Computed values

Formula & Symmetry & Case & Method & Remark & Result & experiment \\
\hline
monoclinic Ca$_3$ZnO$_4$ & Pm, No. 6 & - & mBEEF & - & volume per atom 15.8 Å^3/atom & - \\
TiTaZn4 & P4/mmm & - & MACE-MPA-0 (machine-learned potential) & without LO-TO splitting & maximum zone-center phonon frequency (no LO-TO splitting) 198 cm⁻¹ & - \\
InAlO3 & Pmn21 & - & SevenNet-0 (machine-learned potential) & without LO-TO splitting & maximum zone-center phonon frequency (no LO-TO splitting) 1028 cm⁻¹ & - \\
In2Ga3N5 & I-4m2 & - & r2SCANh & - & calculated minimum vertical band gap 1.477 eV & In2Ga3N5 (alloy, P63mc): band gap = 2.05 eV (film, optical transmission) \\
beta-HgS & F$\bar{4}$3m, No. 216 & -1% [001] uniaxial strain & r²SCAN & - & ρ$_{calc}$ 7.425 g/cc; mean nearest-neighbor separation 2.566 angstrom; shortest Hg–neighbor distance in the first coordination shell 2.566 angstrom; longest Hg bond length in the first coordination shell 2.566 angstrom; average transverse strain 0.445 % & unstrained HgS (β (black), F-43m): density = 7.73 g/cm³ (powder) \\
Y4PAsBiSb & P2/m & - & HSE06 & - & N(E) within ~0.2 eV of E$_F$ 0.092 states/eV per atom; G$_{VRH}$ 46.25 GPa; E$_{VRH}$ 114.3 GPa; polycrystalline Poisson's ratio ν (Hill average) 0.235; v$_L$ (polycrystal) 4.669 km s⁻¹; transverse sound velocity v$_t$ of the polycrystalline aggregate 2.747 km s⁻¹ & - \\
monoclinic SnZrSi$_2$O$_7$ & C2, No. 5 & - & PBEsol & - & static dielectric constant κ 28.5 & - \\
monoclinic SrSnO$_3$ & C2/m, No. 12 & - & SevenNet-l3i5+D3(BJ) (machine-learned potential) & - & volume per atom 15.2 Å^3/atom & SrSnO3 (Pnma): volume = 13.07 Å³/atom (diffraction) \\
tetragonal ordered Ba$_{0.5}$Sr$_{0.5}$TiN$_2$ & I$\bar{4}$, No. 82 & - & optB88-vdW & - & calculated energy band gap 2.13 eV & - \\
La2PdSn & P4/mmm & - & vdW-DF-C09 & doubtful: it includes the strain energy of another functional's geometry & mixing energy relative to Pd$_3$Sn and La$_3$Sn in the Pm$\bar{3}$m structure -137.4 meV per atom & - \\
tetragonal LaPd$_4$In$_2$ & I4/mmm, No. 139 & - & r²SCAN & - & ΔE$_f$ -0.76 eV per atom & - \\
triclinic LiAgAl$_2$Se$_3$Te & P1, No. 1 & - & r²SCAN & - & ΔE$_f$ -0.91 eV per atom & - \\
hexagonal CsCl & P6$_3$/mmc, No. 194 & - & PBEsol & - & lowest optical-branch frequency at the BZ center (negative for an imaginary mode) 41.16 cm⁻¹ & - \\
LaCN2F & Cmcm & - & r²SCAN & - & elastic Debye temperature θ$_D$ 411.3 K & - \\
PdNiAgIn2 & P3m1 & - & r²SCAN & - & volume per atom 18.1 Å^3/atom & - \\
trigonal Ge$_2$As$_2$Te$_5$ & P$\bar{3}$m1, No. 164 & -2.4% (10$\bar{1}$0) biaxial strain, out-of-plane dimension fixed & r2SCAN+rVV10 & - & lowest optical-branch frequency at the BZ center (negative for an imaginary mode) -73.56 cm⁻¹ & - \\